Computed values

| compound | symmetry | system | observed | functional | remark | highest Γ-point phonon frequency [cm⁻¹] |
|---|---|---|---|---|---|---|
| MgLu₂TiO₆ | No. 123 | - | - | DFT (PBEsol) | without LO-TO splitting | 850 |
| Ga₂Al₂P₃Sb | No. 6 | - | - | DFT-LDA | without LO-TO splitting | 441 |
| GaP | R-3m | - | GaP (zincblende, F-43m): highest zone-centre phonon = 365 cm⁻¹ (quoted experimental phonon frequency) | DFT (PBEsol) | without LO-TO splitting | 459 |
| MoPt | No. 123 | - | - | PET-OMAD-S (machine-learned potential) | without LO-TO splitting | 186 |
| SiGeN₂O | No. 4 | (100)-plane biaxial strain: +2%, cell clamped out of plane | - | DFT (PBEsol) | without LO-TO splitting | 967 |
| ordered Sn₀.₅Si₀.₅O₂ | No. 187 | - | - | DFT (PBEsol) | without LO-TO splitting | 1179 |
| RhCo₃ | No. 65 | - | - | DFT (PBE) | without LO-TO splitting | 243 |
| Mg2ZnO3 | I4/mmm | +1.6% uniaxial strain along [100], other dimensions held | - | DFT (PBEsol) | without LO-TO splitting | 553 |
| CuSbBr4 | P2/m | - | - | MACE-MPA-0+D3(BJ) (machine-learned potential) | without LO-TO splitting | 183 |
| In₄GaAlN₆ | No. 156 | - | - | PET-OMat-S (machine-learned potential) | without LO-TO splitting | 727 |
| GeBi₂Te₄ | No. 166 | - | highest zone-centre phonon = 159.8 cm⁻¹ (single crystal, 4 K, Raman scattering) | DFT-LDA | without LO-TO splitting | 153 |
| InSn₂NbO₆ | No. 123 | - | - | DFT (PBEsol) | without LO-TO splitting | 758 |
| Pt2Al3 | P-3m1 | -0.8% biaxial strain in the (0001) plane | - | MEAM (force field) | without LO-TO splitting | 449 |
| rock-salt indium(III) antimonide | - | - | InSb (F-43m): highest zone-centre phonon = 179.5 cm⁻¹ (300 K, THz-TDS and far-FTIR reflectivity) | r2SCAN meta-GGA | without LO-TO splitting | 101 |
| PbSe (lead(II) selenide) | - | atomically thin sheet | - | DFT (PBEsol) | without LO-TO splitting | 171 |
| Ge (germanium) | - | atomically thin sheet | - | RPBE | without LO-TO splitting | 310 |
| hcp elemental silver | - | biaxially strained by -0.75% in the (0001) plane | - | DFT (PBE) | without LO-TO splitting | 156 |
| InGa2PAs2 | P3m1 | +2% uniaxial strain along [11-20] | - | GFN1-xTB (tight binding) | without LO-TO splitting | 331 |
| Al₃PAs₂ | No. 119 | - | - | LAK | without LO-TO splitting | 438 |
| hcp zinc | - | [0001] axis strained uniaxially by -1% | unstrained Zn (hcp, P63/mmc): highest zone-centre phonon = 4.57 THz (80 K, Γ3+ mode) | DFT (PBE) | without LO-TO splitting | 133 |
| ordered PbS₀.₅Se₀.₅ | No. 166 | +1.5% [11̄00]/[0001] shear strain | - | RPBE | without LO-TO splitting | 184 |
| Zr2Fe | I4/mcm | +1.5% uniaxial strain along [100] | - | DFT-LDA | without LO-TO splitting | 263 |
| Hg2Sn | Fm-3m | - | - | DFT-LDA | without LO-TO splitting | 97 |
| CaH2O2 | - | sheet, -1.5% biaxial strain in its plane | - | DFT (PBE) | without LO-TO splitting | 3805 |
| fluorite TiO2 | Fm-3m | - | TiO2 (rutile, P42/mnm): highest zone-centre phonon = 826 cm⁻¹ (single crystal, B2g mode) | PET-MAD-S 1.6 (machine-learned potential) | without LO-TO splitting | 588 |
| ordered Ge₀.₇₅Si₀.₂₅O₂ | No. 3 | [100] axis strained uniaxially by +3% | - | DFT (PBE) | without LO-TO splitting | 768 |
| InGaPAs | No. 160 | [0001] axis strained by +1.5%, remaining dimensions unchanged | - | PET-OMat-S (machine-learned potential) | without LO-TO splitting | 296 |
| SrLaGaO4 | I4mm | -1.5% biaxial strain in the (100) plane | unstrained SrLaGaO4 (alloy, I4/mmm): highest zone-centre phonon = 663.2 cm⁻¹ (300 K, infrared reflectance fit) | DFT (PBEsol) | without LO-TO splitting | 701 |
| CuAu-I Ga₀.₅Al₀.₅As | - | - | - | DFT (PBE) | without LO-TO splitting | 358 |
| Ga₄NP₃ | No. 115 | +2.25% [100]/[001] shear strain | - | PET-OMAD-S (machine-learned potential) | without LO-TO splitting | 472 |
| LaGe₂ (lanthanum digermanide) | No. 191 | - | - | DFT-LDA | without LO-TO splitting | 191 |
| In₂BN₃ | No. 36 | - | - | PET-OMAD-S+D3(BJ) (machine-learned potential) | without LO-TO splitting | 874 |